Simulation summary

KCuC2 [P42/mmc]
functional: Slack's formula on r²SCAN's elastic constants
κ_lat at room temperature from Slack's equation: 0.6 W m⁻¹ K⁻¹

Ni2KF8 [No. 2]
functional: Slack's formula on r²SCAN+rVV10's elastic constants
κ_lat at room temperature from Slack's equation: 1.4 W m⁻¹ K⁻¹

lithium aluminate [No. 186]
functional: Slack's formula on r²SCAN's elastic constants
κ_lat at room temperature from Slack's equation: 4.9 W m⁻¹ K⁻¹
experiment: LiAlO2 (P41212): thermal conductivity 13.5 W/(m K) (300 K, experimental value quoted from Ortiz et al.)

lanthanum magnesium titanate [No. 14]
functional: Slack's formula on r²SCAN's elastic constants
κ_lat at room temperature from Slack's equation: 10.6 W m⁻¹ K⁻¹

Ga2SnTeSe2 [P3m1]
functional: Slack's formula on r²SCAN+rVV10's elastic constants
κ_lat at room temperature from Slack's equation: 1.4 W m⁻¹ K⁻¹

CaZrN2 [R-3m]
functional: Slack's formula on r²SCAN's elastic constants
κ_lat at room temperature from Slack's equation: 93.8 W m⁻¹ K⁻¹

ordered Cs0.5Na0.5Sn [No. 14]
functional: Slack's formula on r²SCAN's elastic constants
κ_lat at room temperature from Slack's equation: 0.3 W m⁻¹ K⁻¹

HgTl2Br4 [No. 55]
functional: Slack's formula on PBEsol's elastic constants
κ_lat at room temperature from Slack's equation: 0.2 W m⁻¹ K⁻¹

TlSnSbSe3 [P63]
functional: Slack's formula on r²SCAN+rVV10's elastic constants
κ_lat at room temperature from Slack's equation: 0.4 W m⁻¹ K⁻¹

Tl4Hg3O4 [P2/m]
functional: Slack's formula on r²SCAN's elastic constants
κ_lat at room temperature from Slack's equation: 0.3 W m⁻¹ K⁻¹

silver tetrabromomercurate [No. 65]
functional: Slack's formula on PBEsol's elastic constants
κ_lat at room temperature from Slack's equation: 0.4 W m⁻¹ K⁻¹

La2Zr2O7 [Fd-3m]
functional: Slack's formula on r²SCAN's elastic constants
κ_lat at room temperature from Slack's equation: 9.2 W m⁻¹ K⁻¹
experiment: thermal conductivity 1.56 W/(m K) (pyrochlore)